Simulation summary

r2SCAN meta-GGA gives IrMgY2 (P4/mmm, #123) a reflectance at 450 nm of 49 %, a reflectance at 550 nm of 49 %, a reflectance at 633 nm of 46 % and a reflectance at 650 nm of 46 %.
r2SCAN+U predicts that Mg6CrVO8 (P4/mmm) has an interband part of Im ε(ω) at a photon energy of 3 eV of 0.18 and an interband part of Im ε(ω) at a photon energy of 5 eV of 0.28.
r2SCAN meta-GGA predicts that Ba2Cu4BiSb3 (P-4m2) has a N(EF) of 0.32 per eV per atom.
HSE06 hybrid DFT gives Sn2RbBr5 (I4/mcm, #140) a theoretical smallest direct gap of 3.25 eV, a theoretical energy gap including spin-orbit interaction of 2.95 eV and a theoretical lowest direct energy gap with spin–orbit effects of 3.15 eV. As measured, Sn2RbBr5 (I4/mcm) has an optical gap of 3.2 eV (powder, optical spectroscopy) and a band gap of 3.08 eV (powder, diffuse reflectance).
r2SCAN+U predicts that FeZnAg2O4 (P2/m, #10) has an on-site magnetic moment m_Fe of 3.73 Bohr magnetons.
r2SCAN+rVV10 shifted to the HSE06 gap predicts that Y2SnS4 (C2/m) has a theoretical blueshift of the absorption onset from the bandgap of 0.65 eV, an absorption threshold for vertical transitions at α = 10 μm⁻¹ of 2.63 eV, an α at 589 nm (direct transitions only) of 0.00 per μm and an ideal PCE at 0.5 μm absorber thickness (direct transitions only) of 12.4 %.
r2SCAN meta-GGA predicts that Ga9Ni13 (C2/m, #12) has a stiffness matrix element C11 of 319 GPa, a stiffness matrix element C12 of 102 GPa, a stiffness matrix element C13 of 104 GPa, a stiffness matrix element C22 of 286 GPa, a stiffness matrix element C23 of 136 GPa and a stiffness matrix element C33 of 288 GPa.
r2SCAN meta-GGA gives Cd2Au4Sr (I4/mmm, #139) a λ at the reflectance dip of 720 nm and a reflectance R(λ_dip) of 63 %.